First-principles data

Crystal; Space group; Case; Functional; Volume [Å³/atom]; lab value
B2 MgLa; Pm-3m; -; PET-OMat-S (machine-learned potential); 31.3; volume = 31.29 Å³/atom (diffraction)
graphite (C); P63/mmc; -3% uniaxial strain along [11-20]; rev-vdW-DF2; 8.5; unstrained C (P63/mmc): volume = 8.82 Å³/atom (diffraction)